Simulation summary

fcc calcium, +2% (111) biaxial strain; DFT-PBEsol; density of electronic states g(E) within roughly 0.2 eV on either side of the Fermi level 1.296 states/eV per atom; average band velocity magnitude at EF 3.781 10⁵ m/s; ħω_p,c 3.669 eV; direction-averaged resistivity scaling figure of merit (ρ0λ) 13.89 10⁻¹⁶ Ω m²; ab-plane ρ × λ 13.12 10⁻¹⁶ Ω m²; ρλ along the c-axis 15.73 10⁻¹⁶ Ω m²
ordered Si0.5Ge0.5 [P-6m2, No. 187], biaxially strained by -3.6% in the (10-10) plane, cell otherwise fixed; BLYP; computed Eg (direct) 0.270 eV
rock-salt HfN [Fm-3m], -3.6% biaxial strain in the (110) plane; DFT-r2SCAN; density of electronic states g(E) within roughly 0.2 eV on either side of the Fermi level 0.271 states/eV per atom; average band velocity magnitude at EF 11.52 10⁵ m/s; directionally averaged bare plasma frequency 9.525 eV; direction-averaged resistivity scaling figure of merit (ρ0λ) 6.595 10⁻¹⁶ Ω m²; energy relative to the unstrained structure 54.48 meV per atom; direction-averaged in-plane stress σip (positive for tension) -22.32 GPa; vs lab value: HfN (Fm-3m): plasma energy 8.09 eV (film, 295 K, Drude-Lorentz fit to published optical spectra)
rubidium [Im-3m, No. 229]; DFT-r2SCAN; bulk modulus B0 3 GPa; vs lab value: bulk modulus 2.5 GPa (bcc)
zinc blende beryllium selenide [F-43m, No. 216]; GW (G₀W₀@PBE); computed band gap Eg 3.8 eV; vs lab value: band gap 4.2 eV
ordered Zr0.25Ti0.75N [Pm-3m, No. 221]; PET-OMAD-S (machine-learned potential); G_Hill 147.8 GPa; isotropic Young's modulus in the Voigt–Reuss–Hill (VRH) scheme 370.7 GPa; ω_max(Γ) of the simulation cell 637.2 cm⁻¹; enthalpy of mixing ΔH_mix from the Fm-3m end members TiN and ZrN 65.96 meV per atom; Poisson's ratio from the Hill-averaged bulk and shear moduli 0.254; longitudinal sound speed in the polycrystalline material 8.628 km s⁻¹
Al3P2Sb [I-4m2, No. 119], -0.8% (001) biaxial strain; RPBE; average electron effective mass 0.36 m₀
purple plague (AuAl2) [Fm-3m]; PET-OMat-S (machine-learned potential); atomic volume 18 Å3/atom; vs lab value: volume 18.00 Å³/atom (diffraction)
NaLi5S3 [Imm2, No. 44]; DFT-PBEsol; static relative permittivity 8
IrAl3 [P63/mmc]; DFT-PBEsol; atomic volume 15 Å3/atom
YBi2O4Cl [P4/mmm]; HSE06@PBE; computed band gap Eg 2.4 eV; vs lab value: band gap 2.5 eV (powder, diffuse reflectance)
cubic distrontium silicide; DFT-PBEsol; crystallographic density Dx 3.141 g/cm3; average nearest-neighbour interatomic distance 3.268 Å; unit-cell parameter a 7.548 Å; mean Sr-site bond distance (CN = 4) 3.268 Å
MoTaW2 [P4mm, No. 99]; DFT-PBEsol; ρ(300 K) 4 μΩ-cm
ordered Mg0.5Zn0.5O [P4/mmm, No. 123], -1.2% (001) biaxial strain; DFT-PBEsol; bulk modulus B0 184 GPa
platinum, pressurized to 5 GPa; DFT-PBEsol; density of electronic states g(E) within roughly 0.2 eV on either side of the Fermi level 1.720 states/eV per atom; average band velocity magnitude at EF 4.484 10⁵ m/s; directionally averaged bare plasma frequency 9.049 eV; direction-averaged resistivity scaling figure of merit (ρ0λ) 3.406 10⁻¹⁶ Ω m²; vs lab value: Pt (Fm-3m) at ambient pressure: plasma energy 6.6 eV (300 K, infrared Drude fit)
hexagonal potassium antimonide; DFT-PBEsol; computed band gap Eg 0.4 eV; vs lab value: band gap 1.1 eV (α)
TiAgGa2 [I-4m2, No. 119]; DFT-PBE; formation enthalpy -0.2 eV/atom
aluminum nitride, -0.75% (0001) biaxial strain; DFT-PBEsol; strain along the (0001) plane normal 0.443 %
wurtzite boron phosphide, +3% axial strain along [0001] at fixed cross-section; DFT-PBEsol; average nearest-neighbour interatomic distance 1.962 Å; minimum first-shell distance around B 1.962 Å; maximum first-shell bond length around boron 2.023 Å
VWCO [R3m, No. 160]; LAK; computed band gap Eg 0.0 eV
Sr [Fm-3m]; AM05; atomic volume 48 Å3/atom; vs lab value: volume 56.32 Å³/atom (diffraction)
TaWMo2 [F-43m]; DFT-PBE; lowest zone-centre optic mode frequency (negative when imaginary) 181.6 cm⁻¹
CsCl-type TiOs, lattice fixed to that of TiMo; PBEsol+SOC (remark: doubtful); average band velocity magnitude at EF 5.639 10⁵ m/s
rock salt strontium oxide, +1.5% (001) biaxial strain; DFT (LDA); directionally averaged hole effective mass (harmonic mean) 0.800 m₀; energy relative to the unstrained structure 4.857 meV per atom; direction-averaged in-plane stress σip (positive for tension) 3.212 GPa
Li2RhIn [F-43m, No. 216]; PET-OMAD-S (machine-learned potential); longitudinal sound speed in the polycrystalline material 4.200 km s⁻¹; isotropic aggregate VS 1.994 km s⁻¹; Debye temperature from elastic constants 270.3 K
AgCuAl3 [P3m1]; DFT-PBEsol; unit-cell parameter a 4.217 Å; cell length c 5.190 Å; crystallographic density Dx 5.243 g/cm3; average nearest-neighbour interatomic distance 2.503 Å
ordered In0.5Ga0.5N [P-4m2, No. 115], uniaxial strain ∥ [001]: +1.2%; DFT-PBEsol; mean lateral strain ε_lat -0.452 %
AlZrC2 [R-3m, No. 166], lattice fixed to that of HfZrC2; DFT-PBEsol; average nearest-neighbour interatomic distance 2.307 Å; mean Al-site bond distance (CN = 6) 2.294 Å
L12 ScAl3 [Pm-3m]; DFT-PBEsol (remark: without LO-TO splitting); top zone-centre optical mode 339 cm⁻¹
δ′-niobium nitride, +1% (0001) biaxial strain; DFT-PBEsol; strain along the (0001) plane normal -0.541 %
PbSnSe2 [R-3m]; DFT-PBEsol; computed band gap Eg 0.0 eV
rock salt zinc telluride [Fm-3m, No. 225]; DFT-PBEsol; crystallographic density Dx 7.075 g/cm3; average nearest-neighbour interatomic distance 2.829 Å; unit-cell parameter a 5.658 Å; minimum nearest-neighbour distance for Zn 2.829 Å; vs lab value: ZnTe (zincblende, F-43m): density 5.64 g/cm³